Computed values

1. Mn2O3 (space group Ia-3): vdW-DF-C09 volume 10 Å³/atom; vs expt.: volume = 10.48 Å³/atom (diffraction)